Computed values

vanadium ditelluride in #164, +3.6% shear strain between [1-100] and [0001] by HSE06+D3(BJ) (remark: without LO-TO splitting) -> highest zone-center phonon 270 cm-1
HgCd3S3Se in R3m by r2SCAN (remark: without LO-TO splitting) -> highest zone-center phonon 291 cm-1
Ni<sub>2</sub>RuW in #123 by HISS (remark: without LO-TO splitting) -> highest zone-center phonon 271 cm-1
Sb3Al2PAs4 in R3m by PET-MAD-S 1.6 (machine-learned potential) (remark: without LO-TO splitting) -> highest zone-center phonon 398 cm-1
MgHgSeTe in R3m by PBEsol (remark: without LO-TO splitting) -> highest zone-center phonon 248 cm-1
Y<sub>6</sub>Ge<sub>3</sub>Se<sub>2</sub>S in #12, +0.75% biaxial strain in the (001) plane by SevenNet-l3i5 (machine-learned potential) (remark: without LO-TO splitting) -> highest zone-center phonon 193 cm-1
La3Y2LuSb3Bi3 in Cm by r2SCAN (remark: without LO-TO splitting) -> highest zone-center phonon 159 cm-1
K<sub>2</sub>Cs<sub>2</sub>OAt<sub>2</sub> in #139 by r2SCAN (remark: without LO-TO splitting) -> highest zone-center phonon 265 cm-1
ZrAgKF<sub>6</sub> in #149 by HSE12+SOC (remark: without LO-TO splitting) -> highest zone-center phonon 574 cm-1
cubic boron arsenide, +3% uniaxial strain along [001], other dimensions held by HSE06 (remark: without LO-TO splitting) -> highest zone-center phonon 697 cm-1 [lab value: unstrained BAs (zinc blende, F-43m): highest zone-centre phonon = 698 cm⁻¹ (single crystal, 294 K, Raman spectroscopy)]
Ga<sub>3</sub>BP<sub>3</sub>Sb in #156 by r2SCAN (remark: without LO-TO splitting) -> highest zone-center phonon 572 cm-1
Sn<sub>2</sub>Al<sub>2</sub>Ba in #139 by HSE06 (remark: doubtful: it relaxed to a cell whose proportions differ from the given one's by over 8%; without LO-TO splitting) -> highest zone-center phonon 271 cm-1